First-principles data

Formula; Space group; Case; Method; Remark; Result; experiment
Mg2PdO4 (magnesium palladium oxide); #91; -; r2SCAN meta-GGA; -; E_f -1.97 eV/atom; -
HfV2O7 (hafnium vanadium oxide); #194; -; r2SCAN meta-GGA; -; volume 19.6 Å³ per atom; HfV2O7 (Pa-3): volume 16.77 Å³/atom (diffraction)
Mo16Ru19Ir18Zn27; P-4m2; -; r2SCAN meta-GGA; -; volume 14.1 Å³ per atom; -
intermetallic ScHfOs2 (111); #225; -; r2SCAN meta-GGA; -; surface formation energy 2.83 J m⁻²; -
Hf1 O4 Rb2; #15; no spin; r2SCAN meta-GGA; -; E_f -2.34 eV/atom; -
BaHfN2; P4/nmm; -; r2SCANh; -; "theoretical direct band gap 2.34 eV; theoretical SOC-corrected band gap 2.25 eV; ρ 7.99 g/cc; energy above the convex hull of competing phases -118 meV/atom"; smallest direct gap 2.18 eV (298 K, diffuse reflectance), band gap 2.17 eV (polycrystal, optical absorption edge)
β-Si3N4; -; -; r2SCAN meta-GGA; with most of the surface rearranged; "surface energy weighted by Wulff facet area fractions 2.49 J m⁻²; Wulff area ratio A_{hkl}/A_total for the dominant form 59 %; Wulff shape flatness 1; Wulff shape elongation 1.37; sphericity (Wulff construction) 0.92; ΔEf (5 nm particle) -1.073 eV/atom"; Si3N4 (phase not stated): mean surface energy 1.8 J/m² (powder, clean, not oxidised)
La12IrIn4; Im-3m; (110) surface; r2SCAN meta-GGA; -; surface formation energy 0.82 J m⁻²; -
Ga2 O7 Si2; #12; -; evGW0; -; theoretical band gap 7.16 eV; -
intermetallic NiGaSn; #166; -; DFT (PBEsol); -; "ρ 7.98 g/cc; energy above the convex hull of competing phases 51 meV/atom; density of states at the Fermi level 0.35 per eV per atom"; -
intermetallic WRe2Rh3; #51; -; r2SCAN, from the Fermi surface; -; ⟨ωp⟩ 5.40 eV; -
Be1 Cd1 S1 Se1; #9; carriers: holes; HSE06 with spin-orbit coupling where it matters, at 300 K; -; HSE06 hole DOS mass 0.65 mₑ; -
B3 Li3 O12 Te2; #230; -; r2SCAN meta-GGA; -; "ρ 4.80 g/cc; energy above the convex hull of competing phases 76 meV/atom; energy of cohesion 4.96 eV/atom"; -
LiCl·H2O (211); #51; -; r2SCAN+rVV10; -; surface formation energy 0.33 J m⁻²; -
Cd1 Cu2 Ge1 S3 Se1; #8; -; a search for surface states (r2SCAN); "may differ on a face or cut of like energy; a learned potential puts a cut that couldn't be used 0.15 J/m² lower"; "theoretical extension of empty surface states into the gap from the conduction band edge 0.00 eV; theoretical energy by which filled surface states extend into the bandgap 0.02 eV; theoretical portion of the bandgap spanned by surface states 0.02 eV"; -
Al1 Ge1 Si1 Y2; #44; -; r2SCAN meta-GGA; -; "ρ 4.86 g/cc; energy above the convex hull of competing phases 6 meV/atom; energy of cohesion 4.87 eV/atom; density of states at the Fermi level 0.50 per eV per atom"; -